According to r²SCAN+D3(BJ), C26H12Br4FeO2S12 in C2/c (-2% biaxial strain parallel to (001)) has an average volume per atom of 14.8 A^3/atom. Measurements on unstrained C26H12Br4FeO2S12 (C2/c) find a volume of 15.47 Å³/atom (296 K, diffraction). At the PET-OMat-S+D3(BJ) (machine-learned potential) level, Sr2SeI2 in P-3m1 shows an elastic constant C44 of 7.86 GPa and a ν_H of 0.277. At the DFT-r2SCAN level, RbCrVCl6 in P-31c shows a calculated E_gap of 0.63 eV. According to DFT-PBEsol, Sn2Cd6Se6TeS in Imm2 (in the unit cell of Sn2Ge6Se6TeS) has a DOS within ~0.4 eV of E_F of 0.153 states/eV per atom. According to DFT-HSE06, Ca2Ag in P-62m (remark: doubtful: it includes the strain energy of another functional's geometry) has an energy relative to the I4/mcm phase of 0.7 meV/atom. At the rVV10 level, 1T-TiTe2 in P-3m1 (+1% uniaxial strain along [11-20]) shows a calculated E_gap of 0.00 eV. In the lab, unstrained TiTe2 (P-3m1) shows a band gap of 0 eV (metallic, no gap). According to DFT-HSE06, Co2Al2Cu3 in I4mm has a total magnetic moment per atom of 0.40 μB per atom. At the PET-OMAD-S (machine-learned potential) level, Pt5InAl4 in P4/mmm (remark: doubtful: the cell is unstable against strain in DFT) shows an elastic constant C44 of 4.64 GPa and a ν_H of 0.449.